compound & space group & case & theory & average volume per atom [Å³/atom] & lab value \\
\hline
nitrogen (N) & C2/m & under 1 GPa & rev-vdW-DF2 & 17.5 & - \\
Mg$_2$LaTaO$_6$ & R-3 & +2% [11-20] uniaxial strain & GGA-PBEsol & 12.9 & - \\
AgCu3S2 & R-3m & - & optB88-vdW & 16.3 & - \\
CuIn$_2$PSe$_2$ & I-4m2 & - & LDA & 24.1 & - \\
beta-brass (CuZn) & Pm-3m & - & WC & 12.4 & volume 12.77 Å³/atom (diffraction) \\
MoCu$_3$Co$_2$ & P-6m2 & - & r²SCAN & 12.3 & - \\
Ge$_2$Si$_{11}$C & Imm2 & under biaxial strain of +1.6% in the (100) plane & GGA-PBEsol & 19.1 & - \\
CeGa & Cmcm & under biaxial strain of +2% in the (001) plane & GGA-PBEsol & 24.7 & - \\